DFT results

1. TlBiS$_{2}$ (P$\bar{6}$m2): PET-OMAD-S (machine-learned potential) mean atomic volume 29.5 Å³ per atom [experiment: TlBiS2 (R-3m): volume 26.59 Å³/atom (295 K, diffraction)]